Calculated properties

We ran SCAN on Al2GeSiO7 (space group Cm) (remark: doubtful: it includes the strain energy of another functional's geometry) and found that its formation energy is -2.8 eV per atom. We ran optB88-vdW on Ti2CN(10-10) (space group P-3m1) (film thickness 10.4 Å) (remark: doubtful: it includes the strain energy of another functional's geometry) and found that its specific surface energy is 2.7 J/m². When WMoSi4 (space group Cmmm) is calculated with DFT (PBEsol), the density of states within about 0.4 eV of the Fermi energy is 0.124 states/eV per atom. We ran DFT (PBEsol) on a neutral germanium vacancy (site 12 of 15) in ordered Si0.0625Ge0.9375 (space group P3m1) (cell size N_atoms = 48) (remark: doubtful) and found that its total magnetization of the cell is 0.497 Bohr magnetons and its largest local spin magnetic moment μ_spin is 0.041 Bohr magnetons. We ran DFT (r2SCAN) on the (110) surface of WNi (space group P4/mmm) (7.5 Å film) and found that its workfunction is 4.4 eV. We ran DFT (PBE) on Nb5CN4(110) (space group I4/m) (film thickness 4.9 Å) (remark: doubtful: it includes the strain energy of another functional's geometry) and found that its specific surface energy is 1.7 J/m². When Mg3ZnCd2S3Se3 (space group Cm) is calculated with DFT (PBEsol), the directional harmonic mean hole mass ⟨1/mh*⟩⁻¹ is 0.407 m_e and the MgZnSSe–MgCdSSe mixing energy (R3m endmembers as reference) is -3.575 meV atom⁻¹. When Sb substituting for Mg in MgZnO2 (space group P-4m2) (1 in 8) is calculated with optB88-vdW, the computed maximum bandgap in the neighbourhood of the Fermi energy is 1.838 eV and the computed E_gap (HOMO-LUMO) is 0.000 eV. As measured, MgZnO2 (alloy, P63mc) has a band gap of 4.5 eV (film). We ran DFT (PBE) on the (100) surface of rutile TiO2 (space group P42/mnm) (11.6 Å film) and found that its nearest-neighbor distance averaged over all atoms is 1.885 Å, its geometric slab thickness excluding atomic radii is 11.21 Å and its shortest nearest-neighbor distance is 1.846 Å. We ran DFT (PBE) on CrB-type tantalum monoboride and found that its computed E_gap is 0.0 eV. As measured, it has a band gap of 0 eV (a metal, no gap). We ran DFT (PBEsol) on CdHgZnTe3 (space group P3m1) and found that its G_VRH is 16.28 GPa, its aggregate Young's modulus Y (VRH) is 43.52 GPa, its elastic modulus C11 is 68.73 GPa, its elastic modulus C12 is 33.11 GPa, its elastic modulus C13 is 29.54 GPa and its elastic modulus C33 is 76.72 GPa. When monoclinic hafnia(010) (space group P21/c) (film thickness 10.3 Å) is calculated with DFT (PBE) (remark: doubtful: it includes the strain energy of another functional's geometry), the specific surface energy is 2.6 J/m². We ran DFT (PBEsol) on Li2Sc2TeSe3 (space group R3m) and found that its average electron effective mass is 1.82 m_e. When PbCdTeSO6 (space group Pm) is calculated with DFT (PBE), the average electron effective mass is 1.07 m_e. When Nb4NiSi (space group P4/mcc) is calculated with DFT (PBEsol), the a-axis lattice constant is 6.165 Å, the cell length c is 4.924 Å, the density is 8.134 g/cm3, the nearest-neighbor distance averaged over all atoms is 2.552 Å and the mean bond length at the Si site for 10-fold coordination is 2.618 Å. We ran PBE+D3(BJ)+SOC on the (001) surface of Cd (space group Fm-3m) (9.0 Å film) and found that its workfunction is 4.1 eV. As measured, Cd (hexagonal close-packed, P63/mmc) has a work function of 4.07 eV (photoelectric). We ran r2SCAN+D3(BJ) on a neutral sulfur vacancy (site 1 of 2) in Pt3S2Se4 (space group P3m1) (cell size N_atoms = 36) and found that its density of states within about 0.4 eV of the Fermi energy is 0.205 states/eV per atom. When AlInO3 (space group R3c) is calculated with DFT (PBEsol), the directional harmonic mean hole mass ⟨1/mh*⟩⁻¹ is 2.707 m_e. We ran r2SCAN+rVV10 on alpha-Sr2VO4(001) (space group I4/mmm) (film thickness 18.9 Å) (remark: doubtful: it includes the strain energy of another functional's geometry) and found that its specific surface energy is 0.9 J/m². We ran DFT (PBEsol) on WSiC2(11-20) (space group P3m1) (film thickness 9.3 Å) and found that its workfunction is 4.6 eV. When CuAl2SiN4 (space group P-6m2) is calculated with PET-MAD-S 1.6 (machine-learned potential), the minimum optical phonon frequency ω_min at the Γ point (imaginary modes negative) is -102.5 1/cm. When C54 titanium digermanide(001) (space group Fddd) (film thickness 10.9 Å) is calculated with WC, the density of states within about 0.2 eV of the Fermi energy is 0.747 states/eV per atom. When ordered Cd0.5Hg0.5Se(11-20) (space group P3m1) (film thickness 8.8 Å) is calculated with PET-OMat-S (machine-learned potential), the specific surface energy is 0.2 J/m². We ran DFT (PBE) on the (110) surface of Fe2NiNO (space group I4mm) (4.0 Å film) and found that its specific surface energy is 0.8 J/m². When a free-standing 2D crystal of ordered InTe0.5Se0.5 (space group Cm) (1 monolayer) is calculated with r2SCAN+D3(BJ), the E_vac − E_VBM is 5.9 eV. We ran optB88-vdW on La2YScO6 (space group Cm) and found that its computed lowest direct band-gap energy E_dir is 3.549 eV. When a thin (110)-oriented layer of ruthenium aluminide (thickness of about 11 Å, with substitution of the outermost Al by Si) is calculated with DFT (PBE), the density of states within about 0.2 eV of the Fermi energy is 0.760 states/eV per atom. When the (111) surface of L12 Fe3Ga (space group Pm-3m) (6.2 Å film) is calculated with r2SCAN+rVV10, the net magnetization is 1.9 μB per atom. We ran DFT (r2SCAN) on B20 RhSn(001) (film thickness 7.7 Å) and found that its density of states within about 0.2 eV of the Fermi energy is 0.588 states/eV per atom. When Cd2SeS (space group P-4m2) is calculated with PET-OMat-S (machine-learned potential), the highest phonon frequency at q = 0 for the cell used in the calculation is 252.6 1/cm and the CdS–CdSe mixing energy (F-43m endmembers as reference) is 5.672 meV atom⁻¹. When rutile-type iridium dioxide(110) (film thickness 12.6 Å) is calculated with DFT (PBEsol), the nearest-neighbor distance averaged over all atoms is 1.950 Å, the geometric slab thickness excluding atomic radii is 11.91 Å and the shortest nearest-neighbor distance is 1.926 Å. We ran DFT (r2SCAN) on sulfur substituting for nitrogen in Al2NP (space group R3m) (1/7 substitution) and found that its a-axis lattice constant is 3.527 Å, its cell length c is 17.43 Å, its avg. dopant–NN distance (4 neighbors) is 2.442 Å and its change in average atomic volume is 4.479 %.